{"compound": "rhombohedral CuSr2O2Cl", "space_group": "R-3m", "method": "PET-MAD-S 1.6+D3(BJ) (machine-learned potential)", "volume [Å³ per atom]": 21.1, "observed": "CuSr2O2Cl (P3121): volume = 21.34 Å³/atom (diffraction)"}
{"compound": "tetragonal ZrTa2Mg", "space_group": "P4mm", "method": "GGA-PBEsol", "remark": "doubtful: the cell is unstable against strain in DFT", "elastic constant C11 [GPa]": 177.4, "elastic constant C12 [GPa]": 107.0, "elastic constant C13 [GPa]": 67.43, "elastic constant C33 [GPa]": 190.9, "elastic constant C44 [GPa]": 35.15}
{"compound": "Y2HfP3", "space_group": "I4/mmm", "method": "r2SCAN meta-GGA", "volume [Å³ per atom]": 20.9}
{"compound": "orthorhombic GaIn2Zn3Pd3Rh3", "space_group": "Cmm2", "method": "r2SCAN meta-GGA", "density of states within about 0.4 eV of the Fermi level [states/eV per atom]": 0.337, "highest zone-centre vibration of the computed cell [cm⁻¹]": 221.5}
{"compound": "rhombohedral Ga3InGe4O14", "space_group": "R-3m", "method": "HSE06 hybrid DFT", "volume [Å³ per atom]": 9.7}
{"compound": "hexagonal Mo2YB6", "space_group": "P6/mmm", "method": "MACE-MPA-0 (machine-learned potential)", "remark": "without LO-TO splitting", "highest zone-center phonon frequency [cm⁻¹]": 888}
{"compound": "TlScF6", "space_group": "R-3", "system": "+3.6% uniaxial strain along [0001], other dimensions held", "method": "M06-SX", "calculated band gap [eV]": 6.75}
{"compound": "Nb3SeS8", "space_group": "C2/m", "method": "r2SCAN+D3(BJ)", "density [g/cm³]": 4.261, "mean distance to the nearest neighbour [Å]": 2.440, "lattice constant a [Å]": 11.48, "lattice constant b [Å]": 7.027, "lattice constant c [Å]": 5.934, "β of the conventional cell [°]": 90.14}